{"formula": "SnAu4Pd", "sg": "No. 12", "xc": "SevenNet-l3i5 (machine-learned potential)", "G_Hill [GPa]": 10.12, "VRH-averaged elastic modulus E [GPa]": 29.47, "νH": 0.457, "longitudinal acoustic velocity (polycrystalline average) [km s⁻¹]": 2.893, "vt (polycrystal) [km s⁻¹]": 0.817, "Debye temperature from elastic constants [K]": 104.9}
{"formula": "ordered Ge0.6Si0.4", "sg": "No. 166", "case": "+4.5% (0001) biaxial strain", "xc": "PET-OMAD-S (machine-learned potential)", "V/N [Å3/atom]": 23.0}
{"formula": "LiMgCuSn", "sg": "F-43m", "case": "on the lattice of LiMgPtSn", "xc": "revTPSS", "calculated energy gap [eV]": 0.00}
{"formula": "Pb3GeS4", "sg": "No. 166", "xc": "DFT (PBEsol)", "remark": "doubtful: the gap is so narrow that the bands may be crossed or inverted", "calculated energy gap [eV]": 0.02}
{"formula": "barium carbonate", "sg": "No. 160", "xc": "OFR2", "V/N [Å3/atom]": 14.5, "experimental value": "BaCO3 (Pnma): volume = 15.22 Å³/atom (diffraction)"}
{"formula": "MgZn2P2", "sg": "P-3m1", "xc": "DFT (PBEsol)", "minimum optical phonon frequency ω_min at the Γ point (imaginary modes negative) [1/cm]": 97.20}
{"formula": "chalcopyrite zinc tin antimonide", "xc": "PET-OMAD-S (machine-learned potential)", "largest normal-mode wavenumber at the simulation cell's Brillouin-zone center [1/cm]": 203.2}
{"formula": "In2Al2NSb3", "sg": "R3m", "xc": "r2SCAN meta-GGA", "V/N [Å3/atom]": 27.0}
{"formula": "PtMg2", "sg": "No. 140", "case": "using the Mg2Ni cell parameters", "xc": "r2SCAN meta-GGA", "ρ0λ along c [10⁻¹⁶ Ω m²]": 28.17}
{"formula": "CoCeGe3", "sg": "No. 42", "xc": "DFT-LDA", "V/N [Å3/atom]": 17.1, "experimental value": "CoCeGe3 (I4mm): volume = 18.34 Å³/atom (diffraction)"}
{"formula": "Au2BaB2", "sg": "No. 139", "xc": "OFR2", "calculated energy gap [eV]": 0.00}
{"formula": "CrNb3C4", "sg": "No. 221", "xc": "PET-OMat-S (machine-learned potential)", "remark": "without LO-TO splitting", "top zone-centre optical mode [1/cm]": 572}
{"formula": "ordered ZnAl0.25Ga0.75PO", "sg": "No. 1", "xc": "MACE-MPA-0 (machine-learned potential)", "compression modulus [GPa]": 95}
{"formula": "SnInNb", "sg": "No. 63", "xc": "PBEsol+DMFT", "max. long-lived d moment (PM state) [Bohr magnetons]": 0.145, "highest instantaneous on-site magnetic moment of the d electrons [Bohr magnetons]": 1.773, "quasiparticle mass renormalization": 1.134}
{"formula": "SnSrSeTe", "sg": "No. 25", "xc": "DFT-LDA", "remark": "doubtful: it includes the strain energy of another functional's geometry", "heat of formation [eV atom⁻¹]": -1.13}
{"formula": "WGe2", "sg": "I4/mmm", "case": "+1% uniaxial strain along [110]", "xc": "BLYP", "minimum optical phonon frequency ω_min at the Γ point (imaginary modes negative) [1/cm]": 129.1}